TiRuNiAl (space group P4mm), (110) surface, 8.7 Å film by DFT (PBEsol) -> DOS within ~0.2 eV of E_F 0.497 states/eV per atom
(010)-oriented orthorhombic SrGa2In2 surface (space group No. 44), film 4.9 angstroms in thickness by DFT (PBE) -> DOS within ~0.2 eV of E_F 0.640 states/eV per atom
2H-silicon carbide by DFT (PBE) -> atomic volume 11 Å3/atom [experimental value: volume = 10.34 Å³/atom (diffraction)]
(11-20)-oriented rhombohedral HfNbC2 surface (space group No. 166), film 4.8 angstroms in thickness by MACE-MPA-0 (machine-learned potential) -> γ_surf 3.0 J m-2
Co3Ge2 (space group P-6m2), (11-20) surface, 3.9 Å film by DFT (PBE) (remark: doubtful: it includes the strain energy of another functional's geometry) -> γ_surf 1.3 J m-2
tetragonal SnIrO4 (space group No. 109) by DFT (PBE) (remark: doubtful: it includes the strain energy of another functional's geometry) -> ΔH_f -1.1 eV atom⁻¹
(100)-oriented orthorhombic InAl2PAs2 surface (space group No. 44), film 6.1 angstroms in thickness by PBE+D3(BJ) -> E_vac − E_CBM 4.9 eV
ordered WSe0.25S1.75, neutral S vacancy defect (site 2 of 3) in a sheet, 36 atoms per supercell by DFT (PBE) (remark: doubtful) -> ionization potential 5.6 eV
Sc4AlN5 (space group C2/m) by SCAN -> calculated electronic band gap 0.6 eV
orthorhombic Al2InN3 (space group No. 36) by DFT (PBEsol) (remark: doubtful: it includes the strain energy of another functional's geometry) -> mixing energy relative to InN and AlN in the P63mc structure 6.947 meV atom⁻¹
tetragonal NaAgSc2Te4 (space group No. 123) by AM05 -> DOS within ~0.4 eV of E_F 0.316 states/eV per atom
MoWReS5Se, sheet by WC (remark: doubtful) -> DOS within ~0.4 eV of E_F 0.456 states/eV per atom
rhombohedral MnBiSbTe4 (space group No. 160), sheet, layer count 1 by DFT (r2SCAN) -> E_vac − E_CBM 3.9 eV
hexagonal ordered W0.75Mo0.25S2 (space group No. 187), neutral Mo vacancy defect, 48 atoms per supercell by DFT (PBEsol) (remark: doubtful: the moment doesn't fit the electron count, so bands are partly filled on this k-mesh) -> total spin magnetic moment of the cell 1.763 Bohr magnetons, largest local spin magnetic moment μ_spin 0.296 Bohr magnetons
(110)-oriented zinc selenide surface, film 10.1 angstroms in thickness by DFT (PBE) -> calculated E_g^dir 1.712 eV [experimental value: bulk ZnSe (F-43m): band gap = 2.69 eV (free-exciton photoluminescence at room temperature)]
trigonal MgZn5O6 (space group No. 156), Ga-on-Zn substitution (site 4 of 5), 6.67% Ga doping by DFT (PBEsol) -> lattice parameter a 3.252 angstrom, length of lattice vector c 15.65 angstrom, mean dopant-site bond length (CN = 4) 1.888 angstrom, relative change in mean atomic volume 0.666 %
(110)-oriented orthorhombic ordered Ge0.5Si0.5O2 surface (space group No. 20), film 5.0 angstroms in thickness by DFT (PBEsol) -> ionization potential 8.5 eV
YFe2Si2 (space group I4/mmm) by DFT (PBE) (remark: doubtful) -> DOS within ~0.4 eV of E_F 0.832 states/eV per atom
trigonal ZrSn4S10 (space group No. 164), neutral S vacancy defect (site 3 of 5), relative to the pure elements, supercell of 45 atoms by PET-OMat-S+D3(BJ) (machine-learned potential) -> formation energy E_f 1.7 eV
Ga4AlP5 (space group R3m), (11-20) surface, 5.8 Å film by DFT (PBEsol) -> ionization potential 5.5 eV
monoclinic Ga2Al2SnO8 (space group No. 12), P-on-O substitution (next to 2 Al and 1 Sn), 12.5% P doping by DFT (PBE) (remark: doubtful) -> total spin magnetic moment of the cell 0.250 Bohr magnetons, largest local spin magnetic moment μ_spin 0.097 Bohr magnetons
tetragonal tungsten trisulfide (space group No. 130), sheet, layer count 1 by r2SCAN+D3(BJ) -> ionization potential 6.0 eV
InGaN2 (space group P3m1), neutral N vacancy (site 1 of 6), 36-atom cell, from the pure elements by DFT (PBEsol) -> formation energy E_f 1.3 eV
Mg2AlB6 (space group P6/mmm) by DFT (PBE) -> DOS within ~0.4 eV of E_F 0.155 states/eV per atom